Calculated properties

At the PBE+D3(BJ) level, monoclinic ordered W0.5Mo0.5S1.25Te0.75 (space group Cm, No. 8) (-1.5% biaxial strain parallel to (010)) shows a volume of 20 Å³/atom.

According to r2SCAN, β-Si3N4 (space group P63/m) (at 3 GPa) has a volume of 10 Å³/atom. When Si3N4 (P63/m) at ambient pressure is measured, the volume is 10.39 Å³/atom (200 K, diffraction).

According to MACE-MPA-0 (machine-learned potential), tetragonal Ga2 N1 P1 (space group P-4m2, No. 115) (ordered P222 structure) has a volume of 16 Å³/atom.

At the r2SCAN level, cubic tellurium (Te) (space group Pm-3m, No. 221) shows a volume of 32 Å³/atom. As measured, Te (P3121) has a volume of 33.99 Å³/atom (diffraction).

At the PET-MAD-S 1.6 (machine-learned potential) level, monoclinic ordered Hf0.5Zr0.25Ti0.25N (space group Cm, No. 8) shows a volume of 11 Å³/atom.

At the PBEsol level, tetragonal Ag2 Ni1 Sn1 (space group P4/nmm, No. 129) (+1% biaxial strain parallel to (110)) shows a volume of 16 Å³/atom.

At the GFN1-xTB (tight binding) level, hexagonal C1 Ge5 (space group P-62m, No. 189) (+1% biaxial strain parallel to (0001)) shows a volume of 20 Å³/atom.

At the PBE level, monoclinic indium pyrosilicate (In2Si2O7) (space group C2/m, No. 12) (+2% biaxial strain parallel to (001)) shows a volume of 13 Å³/atom. Experimentally, unstrained In2Si2O7 (C2/m) has a volume of 11.89 Å³/atom (300 K, diffraction).